GW (G0W0@PBE) run on Ga₂AlP₃ (gallium aluminum phosphide) in P3m1 finished: calculated energy band gap = 2.11 eV
HSEsol run on GeC₇ in P4̄3m, +0.5% isotropic strain within the (001) plane finished: calculated energy band gap = 3.19 eV
HSE06@PBE run on LiInW₂O₈ (lithium indium tungsten oxide) in C2/c, +4.5% [100]/[010] shear strain finished: calculated energy band gap = 4.89 eV
PBE0@PBE run on Al₃P₂As in P3m1, +1.6% isotropic strain within the (0001) plane finished: calculated energy band gap = 2.78 eV
LDA run on FeCoPt₂B₄ (iron cobalt platinum boride) in Pm, -0.8% isotropic strain within the (100) plane finished: calculated energy band gap = 0.00 eV
PBE+D3(BJ) run on BiSbTe₃ in Cm, under an applied pressure of 3 GPa finished: calculated energy band gap = 0.00 eV
r2SCAN run on TaWCN in Pmm2, ε_[001] = +1.5%, uniaxial finished: calculated energy band gap = 0.00 eV
r2SCAN run on KBiHf₂O₆ (potassium bismuth hafnium oxide) in P4/mmm finished: calculated energy band gap = 2.67 eV
PBEsol run on intermetallic NdFeNi₄ in P6̄m2, under an applied pressure of 4 GPa finished: calculated energy band gap = 0.00 eV
PBE0 run on Pb₂ScTaS₆ (lead scandium tantalum sulfide) in C2/m finished: calculated energy band gap = 2.03 eV
LDA run on Ga₃N₂Sb in P3m1 finished: calculated energy band gap = 0.00 eV
PBEsol run on Cs₂TiF₆ (cesium titanium fluoride) in P3̄m1, at the lattice parameters of Tl₂TiF₆ finished: calculated energy band gap = 4.98 eV
PBE0+D3(BJ)-ATM run on BaSrHf2O6 in Pmm2 finished: calculated energy band gap = 5.97 eV
PBE run on ZrPbSi₂O₈ in Pmmm, under an applied pressure of 5 GPa finished: calculated energy band gap = 0.46 eV
HSE06@PBE run on ordered In₀.₅Ga₀.₅N in P3m1, ε_[112̄0] = -0.5%, uniaxial finished: calculated energy band gap = 1.34 eV [expt.: In0.5Ga0.5N (alloy, wurtzite, P63mc): band gap 1.75 eV (film, 295 K, optical absorption)]
PBEsol run on In₂AlN₂As in Pm, +1.6% isotropic strain within the (010) plane finished: calculated energy band gap = 0.00 eV